Computed values

With HSE06, we obtain for the (100) surface of RbLiWO4 (I-4) (14.4 Å film) a CBM depth below vacuum of 1.99 eV.

With r2SCAN, we obtain for a (11-20) film of KRhF6 (about 8 Å thick, with Cl for the outermost F) an E$_{vac}$ − E$_{VBM}$ of 7.10 eV.

Calculations on the (11-20) face of AlSnS$_2$ (No. 166) (6.9 Å film) with HISS (remark: doubtful: it includes the strain energy of another functional's geometry) yield a surface energy σ of 0.31 J/m².

Experimentally, PbI2 (R-3m) has a band gap of 2.98 eV (film, 1 layer, scanning tunnelling spectroscopy). Calculations on an atomically thin sheet of lead iodide (No. 156) (1 layer) with HSE12 yield a computed smallest valence-to-conduction band gap at the same k-point of 3.900 eV.

With LDA, we obtain for a Te-on-As substitution (6-fold site) in arsenic triselenide (No. 12) (1 in 12) (remark: doubtful) a ΔE$_{sub}$ of 0.78 eV.

With BEEF-vdW, we obtain for the (010) face of HfNb$_2$MoC$_4$ (No. 12) (4.7 Å film) a N(E) within ~0.2 eV of E$_F$ of 0.611 states/eV per atom.

With rVV10, we obtain for a sheet of TaSiTe (P4/nmm) (2 layers) a N(E) within ~0.2 eV of E$_F$ of 0.437 states/eV per atom.

Calculations on the (010) face of MnIr$_5$ (No. 65) (11.4 Å film) with HSE06 (remark: doubtful: it includes the strain energy of another functional's geometry) yield a surface energy σ of 3.24 J/m².